First-principles data

Si2CGe (P-4m2), at a pressure of 2.5 GPa | r²SCAN+D3(BJ)-ATM | volume 15 Å³/atom
mercury(II) selenide (HgSe) (C2/m) | r²SCAN+rVV10 | volume 25 Å³/atom; vs expt.: HgSe (F-43m): volume 28.15 Å³/atom (diffraction)
orthorhombic Sb2Se3 (Pnma), -2% biaxial strain in the (100) plane | rVV10 | volume 28 Å³/atom; vs expt.: unstrained Sb2Se3 (Pnma): volume 26.92 Å³/atom (diffraction)
half-Heusler TiIrAs, (001)-plane biaxial strain: +1% | DFT-PBEsol | volume 17 Å³/atom
GaAl6N3As4 (R3m) | PET-MAD-S 1.6 (machine-learned potential) | volume 17 Å³/atom
Ta2SiP (P4mm) | r²SCAN+D3(BJ)-ATM | volume 15 Å³/atom
LaRhCo2 (R-3m) | optPBE-vdW | volume 19 Å³/atom
ZrRhSb (F-43m) | DFT (LDA) | volume 20 Å³/atom
Hf2Ti2SSe7 (P3m1), (0001)-plane biaxial strain: -1% | vdW-DF2 | volume 26 Å³/atom
Be2Hg2Se3Te (R3m) | hybrid DFT (HSE06) | volume 24 Å³/atom
CsCl-type ScRh | DFT-PBEsol | volume 16 Å³/atom; vs expt.: volume 16.45 Å³/atom (diffraction)
InAlP2 (P3m1), (0001)-plane biaxial strain: +1.5% | GFN1-xTB (tight binding) | volume 24 Å³/atom
Ba4AgZn (P4/mmm) | DFT (r2SCAN) | volume 44 Å³/atom
NbWAsP (Imm2) | PET-OMat-S (machine-learned potential) | volume 16 Å³/atom
BaSrIn (F-43m) | MS-B86bl | volume 49 Å³/atom
Pb2GeSn (R-3m) | DFT (r2SCAN) | volume 35 Å³/atom
SiGe (P3m1) | hybrid DFT (HSE06) | volume 21 Å³/atom
SrCa3Ag6Al2 (R3m) | r²SCAN+SOC | volume 22 Å³/atom
NbSe (P-6m2) | MS2 | volume 17 Å³/atom
D019 Fe3Ga (P63/mmc), (10-10)-plane biaxial strain: +0.8% | MS-B86bl | volume 12 Å³/atom; vs expt.: unstrained Fe3Ga (Pm-3m): volume 12.67 Å³/atom (diffraction)
BiCuSeTe (R-3m) | GAM | volume 30 Å³/atom
Zr2AuB2 (Cmmm) | DFT-PBEsol | volume 14 Å³/atom
In4BiN3 (P-43m) | vdW-DF-cx | volume 21 Å³/atom
In2GaTeSe2 (P3m1) | r²SCAN+D3(BJ) | volume 30 Å³/atom